Simulation summary

Q: What does MACE-MPA-0+D3(BJ) (machine-learned potential) give for In3GaS4 (P3m1)?
A: The elastic stiffness constant C44 is 14.16 GPa and the ν_VRH is 0.228.

Task: estimate the rev-vdW-DF2 result for α-GeSe (Pnma).
Answer: average volume per atom 23.6 Å³/atom
In the lab, GeSe (Pnma) shows a volume of 22.57 Å³/atom (diffraction).

Task: estimate the DFT (PBE) result for Ca2ScTaO6 (No. 25) (remark: doubtful).
Answer: direction-averaged hole mass mh (harmonic mean) 1.603 m₀

Task: estimate the DFT (PBE) result for RbAlSiO4 (No. 173) (-3% [11-20] uniaxial strain).
Answer: average volume per atom 15.4 Å³/atom

Q: What does DFT (PBE) give for cristobalite-type BPO4 (I-4) (-3% biaxial strain in the (001) plane)?
A: The lowest Γ-point phonon frequency excluding acoustic modes (imaginary reported as negative) is 234.1 cm^-1, the average ε∞ is 2.648, the n_avg (long-wavelength limit, mean over directions) is 1.627 and the ne − no is 0.022.
Experiment gives unstrained BPO4 (I-4) a size of the birefringence of 0.0056 (at 589 nm). Experiment gives unstrained BPO4 (high-cristobalite type, I-4) a refractive index of 1.597 (at 589 nm, mean index). Experiment gives unstrained BPO4 (tetragonal I-4) an electronic permittivity of 2.7 (single crystal, in the basal plane, 300 K, FTIR reflectivity).

Q: What does revTPSS give for TiGe (No. 216)?
A: The average volume per atom is 24.2 Å³/atom.

Q: What does DFT (PBE) give for ZnSn3S4 (No. 166)?
A: The average volume per atom is 22.8 Å³/atom.

Task: estimate the DFT (r2SCAN) result for ZrMoSiGe (No. 47).
Answer: ρ_calc 7.207 g/cc, mean NN distance 2.669 Å, length of lattice vector a 3.533 Å, b lattice parameter 4.001 Å, lattice constant c 4.692 Å and mean Mo-site bond distance (CN = 12) 2.896 Å

Task: estimate the DFT (PBE) result for GaAl2N2As (Imm2).
Answer: K0 124 GPa

Q: What does PW91 give for Rb2PdAgF6 (No. 139) (-2% [001] uniaxial strain)?
A: The average volume per atom is 17.0 Å³/atom.

Q: What does DFT (PBEsol) give for ordered Ta0.4Nb0.6N (No. 187)?
A: The formation enthalpy is -1.37 eV atom⁻¹.

Task: estimate the SevenNet-l3i5 (machine-learned potential) result for BaHgOSe (Pm).
Answer: average volume per atom 25.4 Å³/atom

Q: What does DFT (PBE) give for BaCaRu2O6 (Imm2)?
A: The average volume per atom is 12.5 Å³/atom.

Q: What does DFT (PBEsol) give for a two-dimensional (2D) nanosheet of AsSbI6?
A: The mean NN distance is 2.874 Å, the out-of-plane distance between the outermost atoms is 3.414 Å, the length of lattice vector a is 7.278 Å and the mean As-site bond distance (CN = 6) is 2.855 Å.

Q: What does HSE06@PBE give for a two-dimensional (2D) nanosheet of Hf4PtS8TeSe (remark: doubtful: the k-points may have missed a band edge, or a crossing of bands)?
A: The calculated E_gap is 0.67 eV.

Task: estimate the MACE-MPA-0+D3(BJ) (machine-learned potential) result for ordered Zr0.5Hf0.5O2 (No. 14).
Answer: lowest Γ-point phonon frequency excluding acoustic modes (imaginary reported as negative) 85.58 cm^-1

Q: What does mBJ give for diopside (calcium magnesium metasilicate) (biaxially strained by +2% in the (001) plane)?
A: The calculated direct band gap is 7.193 eV.

Task: estimate the DFT (PBEsol) result for ZrTa4W3C8 (No. 160) (biaxially strained by -1.6% in the (0001) plane).
Answer: length of lattice vector a 3.086 Å, lattice constant c 62.28 Å, ρ_calc 14.19 g/cc, mean NN distance 2.186 Å, d_min(W–first shell) 2.151 Å and d_max from W to its first coordination shell 2.207 Å

Q: What does PBE+D3(BJ) give for SnGeCSe (No. 160)?
A: The calculated E_gap is 0.00 eV.

Q: What does DFT (LDA) give for VPtS2Se2 (No. 10)?
A: The net magnetic moment μ is 0.19 μB per atom.

Q: What does MACE-MPA-0 (machine-learned potential) give for Ag2NiSn (No. 6)?
A: The lowest Γ-point phonon frequency excluding acoustic modes (imaginary reported as negative) is 41.21 cm^-1.

Q: What does PBE+SOC give for InBPAs (No. 25) (remark: doubtful)?
A: The DOS within ~0.2 eV of EF is 0.082 states/eV per atom.

Q: What does rVV10 give for ScGe2GaTe5 (P3m1) (+1% biaxial strain in the (0001) plane)?
A: The length of lattice vector a is 4.218 Å, the lattice constant c is 17.33 Å, the ρ_calc is 5.585 g/cc, the mean NN distance is 2.882 Å, the d_min(Sc–first shell) is 2.923 Å and the d_max from Sc to its first coordination shell is 2.995 Å.

Q: What does PET-MAD-S 1.6 (machine-learned potential) give for B3Al3PSb5 (P3m1)?
A: The Hill-averaged shear modulus GH is 45.09 GPa, the Young's modulus E in the Hill approximation is 112.0 GPa, the elastic stiffness constant C11 is 128.5 GPa, the elastic stiffness constant C12 is 34.50 GPa, the elastic stiffness constant C13 is 39.30 GPa and the elastic stiffness constant C33 is 177.3 GPa.

Q: What does DFT (PBE) give for Pb2SnTiO6 (Fm-3m) (remark: without LO-TO splitting)?
A: The top zone-centre optical mode is 744 cm^-1.

Q: What does DFT (PBE) give for Ho2Ni3Ge2 (No. 51)?
A: The average volume per atom is 17.1 Å³/atom.

Task: estimate the DFT (PBEsol) result for a two-dimensional (2D) nanosheet of cadmium(II) chloride.
Answer: lowest Γ-point phonon frequency excluding acoustic modes (imaginary reported as negative) 124.7 cm^-1

Task: estimate the MACE-MPA-0 (machine-learned potential) result for ordered AlAs0.5Sb0.5 (No. 115) (biaxially strained by -1% in the (001) plane) (remark: without LO-TO splitting).
Answer: top zone-centre optical mode 315 cm^-1

Task: estimate the DFT (PBE) result for galena (PbS) (Fm-3m) (+3.6% shear strain between [001] and [110]).
Answer: calculated E_gap 0.27 eV
In experiments on unstrained PbS (cubic, Fm-3m), the band gap is 0.41 eV (298 K).

Q: What does PBE+D3(BJ) give for AlB3N3P (No. 25)?
A: The lowest Γ-point phonon frequency excluding acoustic modes (imaginary reported as negative) is -144.1 cm^-1.

Q: What does SevenNet-l3i5 (machine-learned potential) give for InAlN2O8 (C2) (remark: without LO-TO splitting)?
A: The top zone-centre optical mode is 1032 cm^-1.

Q: What does DFT (PBE) give for Au2P (Fd-3m)?
A: The formation enthalpy is 0.62 eV atom⁻¹.